At the r²SCAN level, tin lead oxide (Sn3PbO8) in #6 (-1% isotropic strain within the (001) plane) shows a volume of 12.1 Å³/atom.

When Ar (solid, Fm-3m) at ambient pressure is measured, the electron mass is 0.45 m_e (from Wannier series of CH3I impurity, impurity exciton spectra). At the HSE06+D3 level, fcc Ar in Fm-3m (at 1.5 GPa) shows a mean electron effective mass of 0.53 m_e.

According to PBE0, Al2In3P4As in #160 has a calculated smallest direct gap of 2.268 eV.

According to HSE06+D3, C3H12TlN in #160 (under 3 GPa) has a calculated smallest direct gap of 5.960 eV and a hole mass (harmonic mean over directions) of 1.060 m_e.

According to HSE06, nickel vanadium oxide (Ni2V2O7) in #15 (remark: not the ground state) has a calculated band gap of 3.28 eV.

At the r²SCAN level, kesterite-type ZnCu2GeS4 shows a median energy of the optical transitions of 5.058 eV.

At the vdW-DF2 level, Hg3Zn2Se5 in Cm (+2% uniaxial strain along [100]) shows a volume of 30.7 Å³/atom.

According to PBEsol+DMFT, calcium copper fluoride (Ca2CuF8) in #12 (+2% isotropic strain within the (010) plane) has a largest lasting moment of a d shell in the paramagnet of 0.872 μB, a largest instantaneous moment of a d shell of 1.282 μB and a mass enhancement of the quasiparticles of 3.268.

According to PBEsol, yttrium scandium gallium nitride (YSc2GaN4) in #8 has a volume of 11.7 Å³/atom.

At the TM level, the Fe-Co-Sn compound Fe3Co4Sn in #123 shows a density of states within about 0.2 eV of the Fermi level of 0.606 states/eV per atom, a spin polarisation near the Fermi level of -44.65 % and a largest spin moment on one atom of 2.854 μB.

Measurements on AlGaO3 (alloy, R-3c) find a band gap of 6.45 eV (film, XPS energy-loss onset). According to HSE06, aluminum gallium oxide (AlGaO3) in #15 (+0.8% isotropic strain within the (001) plane) has a calculated smallest direct gap of 4.989 eV.

At the evGW0@r2SCAN level, ReTe2Cl12 in #2 shows a calculated band gap of 2.89 eV.

At the RPA@PBEsol level, the Ni-Pd compound NiPd3 in #65 (remark: doubtful: it includes the strain energy of another functional's geometry) shows a formation energy of -0.01 eV/atom.

According to HSE12, the Ir-Rh-Al-Ga compound Ir2Rh4Al3Ga3 in #47 (uniaxially strained by +0.8% along [100]) has a calculated band gap of 0.00 eV.

According to PBEsol, manganese boride (Mn5B2) in #15 has a volume of 9.1 Å³/atom.

According to AM05, Sn4S2SeTe in #160 (remark: doubtful: it includes the strain energy of another functional's geometry) has a formation energy of -0.43 eV/atom.

At the PBEsol level, the Sr-Au-Al compound Sr2AuAl in #38 shows a volume of 30.5 Å³/atom.

According to HSE06, the Sc-Ag-Cd compound Sc5Ag4Cd in #123 has a volume of 20.6 Å³/atom.

According to r²SCAN, strontium carbide (Sr3C) in #67 (under 2 GPa) has a density of states within about 0.2 eV of the Fermi level of 0.976 states/eV per atom.

At the rev-vdW-DF2 level, Mo2SSe2Te in P3m1 (+1% biaxial strain in the (0001) plane) shows a mean electron effective mass of 0.66 m_e.

At the WC level, the Fe-Co-Pt-Ni compound Fe3Co3Pt2Ni2 in #6 shows a density of states within about 0.2 eV of the Fermi level of 0.852 states/eV per atom, a spin polarisation near the Fermi level of -59.17 % and a largest spin moment on one atom of 2.875 μB.

According to MACE-MPA-0 (machine-learned potential), niobium vanadium fluoride (NbVF6) in #139 (+1% isotropic strain within the (110) plane) has an energy relative to the unstrained cell of 2.283 meV/atom and a mean in-plane stress, positive in tension of 2.063 GPa.

At the AM05 level, lithium tantalum oxide (LiTaO2) in #156 (P3m1 ordering, 38% unlike pairs) (remark: doubtful: it includes the strain energy of another functional's geometry) shows a formation energy of -2.18 eV/atom.

At the PBEsol level, Pd3Se4 in Fd-3m (on the lattice of Mn3Se4) shows a calculated band gap of 0.00 eV.